DFT results

GGA-PBEsol run on HfZrO₄ [P2₁], -3.6% biaxial strain in the (001) plane, other dimensions held finished: average nearest-neighbor distance = 2.026 Å, smallest first-neighbour distance of oxygen = 1.995 Å, distance from O to its farthest first-shell neighbor = 2.194 Å
GGA-PBEsol run on tetragonal ZrO₂ finished: volume = 11.1 Å3/atom; vs experimental value: volume = 11.16 Å³/atom (diffraction)
DFT-LDA run on SrCaNb2O6 [P4/mmm] (remark: doubtful: it includes the strain energy of another functional's geometry) finished: E_f = -3.26 eV/atom
GGA-PBEsol run on BP [Fm3̄m] finished: volume = 9.9 Å3/atom; vs experimental value: BP (F-43m): volume = 11.77 Å³/atom (diffraction)
GGA-PBEsol run on B2 MgAg [Pm-3m], at 8 GPa finished: density of states N(E) averaged over approximately EF ± 0.2 eV = 0.258 states/eV per atom, average electron speed at the Fermi level = 13.49 10⁵ m/s, Tm = 1514 K; vs experimental value: MgAg (Pm-3m) at ambient pressure: melting point = 1094 K
GGA-PBE run on Au4Ge3Si3 [P-6m2] finished: density of states N(E) averaged over approximately EF ± 0.2 eV = 0.425 states/eV per atom
DFT-LDA run on 3R-MoSe₂, +0.5% biaxial strain in the (0001) plane finished: E(ε) − E(0) = 0.677 meV per atom, mean in-plane stress (negative in compression) = 1.103 GPa
r²SCAN run on TaWCN [Pmm2], -1.5% uniaxial strain along [001] finished: density of states N(E) averaged over approximately EF ± 0.2 eV = 0.074 states/eV per atom
GGA-PBE run on Pb₂ZrSnO₆ [R3m], -2.25% uniaxial strain along [0001] finished: calculated band gap = 2.92 eV
MACE-MPA-0+D3(BJ) (machine-learned potential) run on La₂TaNbO₈ [P2] (remark: without LO-TO splitting) finished: highest optical phonon frequency at Γ = 755 cm^-1
r²SCAN run on TiVO₄ [P2₁/c] finished: volume = 10.1 Å3/atom
GGA-PBE run on Cd₂STe [Cm] finished: E_f = -0.51 eV/atom
GGA-PBE run on Li₂Bi [Fd3̄m], on the lattice of Au2Bi finished: average nearest-neighbor distance = 3.021 Å, average nearest-neighbor distance at the 6-coordinate Li site = 2.857 Å
LDA (VWN) run on Ru₂PtAg [P3m1], at 12 GPa finished: density of states N(E) averaged over approximately EF ± 0.4 eV = 0.664 states/eV per atom
GGA-PBEsol run on InGaSe₂, isolated sheet, +1% uniaxial strain along a shortest lattice vector (remark: without LO-TO splitting) finished: highest optical phonon frequency at Γ = 265 cm^-1
PBE+U run on Mn₄Ag₃O₈ [Pmmn] finished: volume = 13.7 Å3/atom